TiW (Pm-3m)
functional: r2SCAN meta-GGA
remark: without LO-TO splitting
highest-frequency Γ mode without LO–TO splitting: 248 cm^-1

cubic lead titanate
functional: PET-OMat-S+D3(BJ) (machine-learned potential)
remark: without LO-TO splitting
highest-frequency Γ mode without LO–TO splitting: 480 cm^-1
experimental value: PbTiO3 (tetragonal, P4mm): highest zone-centre phonon = 794 cm⁻¹ (single crystal, A1(LO3) mode, Raman)

ZnMg2O3 (P-3m1)
functional: DFT (PBEsol)
remark: without LO-TO splitting
highest-frequency Γ mode without LO–TO splitting: 615 cm^-1

PbBaH4 (P-6m2)
functional: PET-OMat-S (machine-learned potential)
remark: without LO-TO splitting
highest-frequency Γ mode without LO–TO splitting: 1080 cm^-1

Ag2ClI (Amm2)
functional: rVV10
remark: without LO-TO splitting
highest-frequency Γ mode without LO–TO splitting: 141 cm^-1

SnTiSi2O8 (Pmmm)
functional: DFT (PBE)
remark: without LO-TO splitting
highest-frequency Γ mode without LO–TO splitting: 856 cm^-1

AlNaSi (P4/nmm)
functional: PET-OMat-S (machine-learned potential)
remark: without LO-TO splitting
highest-frequency Γ mode without LO–TO splitting: 374 cm^-1

ZrGa2-type Al2Ti, -3.6% biaxial strain in the (001) plane
functional: DFT (PBE)
remark: without LO-TO splitting
highest-frequency Γ mode without LO–TO splitting: 376 cm^-1

zinc-blende mercury telluride, at 4 GPa
functional: DFT (PBE)
remark: without LO-TO splitting
highest-frequency Γ mode without LO–TO splitting: 121 cm^-1
experimental value: HgTe (zinc blende, F-43m): highest zone-centre phonon = 116 cm⁻¹ (film, 1.5 K, resonant Raman scattering)

CsCl-type ruthenium aluminide, +2.4% biaxial strain in the (001) plane
functional: r2SCAN meta-GGA
remark: without LO-TO splitting
highest-frequency Γ mode without LO–TO splitting: 310 cm^-1

Al2SeS (R3m)
functional: PBE+D3(BJ)
remark: without LO-TO splitting
highest-frequency Γ mode without LO–TO splitting: 477 cm^-1

rock-salt YP (Fm-3m)
functional: r2SCAN meta-GGA
remark: without LO-TO splitting
highest-frequency Γ mode without LO–TO splitting: 237 cm^-1